Formula; Space group; Method; Volume [Å³/atom]; experiment
AtCeO; P4/nmm, tetragonal; r2SCAN+rVV10; 27.0; -
Cu4LaSn4Y; P4mm, tetragonal; r²SCAN; 20.9; -
Ge3SiZr5; P6_3/mcm, hexagonal; r²SCAN; 18.9; -
FrO5PV; P2_12_12_1, orthorhombic; r2SCAN+U; 17.9; -
K2PdO3; P63/mcm; r²SCAN; 14.6; -
B19 AuCd; Pmma; r²SCAN; 18.8; volume = 18.27 Å³/atom (diffraction)
C9H16O5Si2; C2/c, monoclinic; r2SCAN+rVV10; 8.5; -
CrMoPt6; P4/mmm, tetragonal; r²SCAN; 15.1; -
CsInP2Se7; C2, monoclinic; r2SCAN+rVV10; 29.7; -
AlCuPtZn; F-43m, cubic; r²SCAN; 13.6; -
Ca3Y2ScSe6; C2/m; r²SCAN; 24.1; -
Ag2P2Sr; I4/mmm, tetragonal; r²SCAN; 20.1; -